Computed values

Crystal  Symmetry  Case  Method  Remark  Result  measured
CuO  P42/mmc  +3% shear strain between [001] and [100]  LAK  -  mean density of states in a window of roughly ±0.2 eV centred on E_F 0.539 states/eV per atom; average electron speed at the Fermi level 3.026 10⁵ m/s  -
NiCo2CuSn4  C2/m  on the lattice of NiAu2CuSn4  HSE06  -  calculated band gap 0.00 eV  -
Mo₂S₄V  C2/m, no. 12  -  LDA  doubtful: it includes the strain energy of another functional's geometry  formation energy from the elements -0.95 eV atom⁻¹  -
Al₂GaGeRhSc₃Sn  Imm2, no. 44  -  r²SCAN  -  mean density of states in a window of roughly ±0.4 eV centred on E_F 0.332 states/eV per atom; E − E(Pm ordering) 5.879 meV per atom  -
C₂₂H₈NiO₆S₁₂  P2₁/c, no. 14  at 1.5 GPa  rVV10  without LO-TO splitting  maximum zone-center phonon frequency (no LO-TO splitting) 3165 1/cm  -
PbTe  Pm3̄m, no. 221  at 4.5 GPa  LDA  -  V/N 26.8 Å3/atom  PbTe (Fm-3m) at ambient pressure: volume 33.73 Å³/atom (diffraction)
FeNi₃Pd  Cmcm, no. 63  -  PBEsol  -  V/N 11.5 Å3/atom  -
B₃Zr₂  Cmcm, no. 63  +2% uniaxial strain along [001]  HISS  -  calculated band gap 0.00 eV  -
SiSe2  Ibam  at 4 GPa  HSE06+D3  -  distance from Si to its farthest first-shell neighbor 2.258 Å; dilatation ΔV/V -20.85 %  -
Ag₃Cu₄Rh  P2/m, no. 10  -  HSE06  -  calculated band gap 0.00 eV  -
Co₃Ir₃W₂  P6̄m2, no. 187  +1.5% biaxial strain in the (11-20) plane  PET-OMat-S (machine-learned potential)  -  energy relative to the unstrained structure 10.72 meV per atom; average in-plane stress (σ_xx + σ_yy)/2 (tensile > 0) 8.403 GPa  -
PtRh₂Sc₃  P4/mmm, no. 123  -  r2SCAN+SOC  -  V/N 16.9 Å3/atom  -
CdF₆MnPb  P312, no. 149  on the lattice of PbMnZnF6  PBEsol  -  average nearest-neighbor distance 2.117 Å; Cd-site bond length averaged over the 6 nearest neighbours 2.196 Å  -
BaCs₂Sn₂Te₄  C2/m, no. 12  -  TPSS  doubtful: it includes the strain energy of another functional's geometry  formation energy from the elements -0.97 eV atom⁻¹  -
Nb₂Ni₂Zn₃  C2/m, no. 12  +2% uniaxial strain along [010]  PBEsol  -  V/N 13.9 Å3/atom  -
Ni₅Pt₇  Pmm2, no. 25  -2% biaxial strain in the (010) plane  PBEsol  -  distance from Ni to its farthest first-shell neighbor 2.999 Å; strain perpendicular to the (010) plane 2.410 %  -